DFT-r2SCAN gives Al6P5As (C222) a V/N of 20.9 Å^3/atom. optB88-vdW gives palladium disulfide (Pbca) (in the unit cell of PdSe2) a theoretical bandgap of 0.00 eV. In the lab, unstrained PdS2 (Pbca) shows a band gap of 0.7 eV. PBE+D3(BJ) gives CuSbPCl (P3m1) (under biaxial strain of -2.25% in the (0001) plane, other dimensions fixed) (remark: doubtful) an average in-plane stress (σxx + σyy)/2 (tensile > 0) of -3.211 GPa. vdW-DF-cx predicts that a nanosheet of SnPt2S2Te3Se (uniaxially strained by -2.4% along a shortest lattice vector) has a hole effective mass mh* harmonically averaged over directions of 0.572 m_0. PET-MAD-S 1.6 (machine-learned potential) predicts that Ba2SrTi3O9 (P4mm) (ε_biax = +0.8% in the (001) plane) has a V/N of 12.7 Å^3/atom. DFT-PBE predicts that wurtzite MgTe (P63mc) (+2.4% biaxial strain in the (0001) plane) has an E_strained − E_unstrained of 6.815 meV per atom and an average in-plane stress (σxx + σyy)/2 (tensile > 0) of 1.361 GPa. DFT-r2SCAN gives TlGa3AlAs5 (R3m) an E_f of -0.35 eV atom⁻¹. DFT (LDA) predicts that Ga4Al3As7 (R3m) has a hole effective mass mh* harmonically averaged over directions of 0.137 m_0. DFT-PBEsol gives B1 strontium telluride (under biaxial strain of +3% in the (001) plane, other dimensions fixed) (remark: doubtful) an electron band mass of 0.36 m_0. DFT-r2SCAN gives Ga2AsBi (P-4m2) (remark: doubtful) a mean Fermi speed of 9.818 10⁵ m/s. DFT-PBE gives RuCoPdNi (Pmmm) (ε_biax = -1.5% in the (001) plane) a longest Ni bond length in the first coordination shell of 2.710 Å and an ε⊥ (normal to the (001) plane) of 1.449 %. PET-OMat-S (machine-learned potential) predicts that InY4AlN6 (P3m1) has a bulk modulus of 119 GPa. PET-OMat-S (machine-learned potential) predicts that CdTiBi2 (R-3m) has a C11 of 50.51 GPa, a C12 of 41.79 GPa, a C13 of 41.15 GPa, a C33 of 64.51 GPa and a C44 of 13.75 GPa. DFT-HSE06 gives cubic gallium nitride a theoretical direct gap Eg,dir of 2.784 eV. In experiments on GaN (F-43m), the band gap is 3.3 eV (zincblende, 0 K, direct). DFT-PBEsol gives a sheet of Sc2BiSbSe4Te2 (+1% biaxial strain in its plane) a theoretical bandgap of 1.17 eV. DFT-PBEsol predicts that PbHgSeTe (R3m) has a theoretical density of 6.872 g/cm³, a mean nearest-neighbour distance of 2.787 Å, a cell length a of 4.641 Å, a unit-cell parameter c of 23.88 Å and a mean distance between the lead site and the 4 closest atoms of 2.987 Å. MACE-MPA-0 (machine-learned potential) predicts that CaAu2Se4 (I41/a) (remark: without LO-TO splitting) has a highest phonon wavenumber at q = 0 (without LO–TO splitting) of 213 cm^-1. DFT-PBE predicts that lanthanum yttrium oxide (P3m1) has a V/N of 15.2 Å^3/atom. DFT-r2SCAN predicts that rock-salt HfN (Fm-3m) (-0.5% biaxial strain in the (001) plane) has an average DOS within approximately ±0.2 eV of the Fermi level of 0.289 states/eV per atom and a mean Fermi speed of 11.30 10⁵ m/s. DFT-PBE gives AlVS4 (Cmmm) an E_f of -0.76 eV atom⁻¹. DFT-PBE predicts that Sn2GeSeTe2 (P3m1) has an electron band mass of 0.39 m_0. optB88-vdW predicts that LiZrNbAg (Pmm2) (ε_biax = +1% in the (100) plane) has an average DOS within approximately ±0.2 eV of the Fermi level of 0.970 states/eV per atom. optB88-vdW gives orthorhombic zinc silicon nitride (Pna21) (+1.5% [100] uniaxial strain, lateral dimensions fixed) a theoretical direct gap Eg,dir of 3.748 eV. DFT (LDA) predicts that As2SeTe2 (C2/m) (in the unit cell of Sb2SeTe2) (remark: doubtful) has an average DOS within approximately ±0.2 eV of the Fermi level of 0.141 states/eV per atom.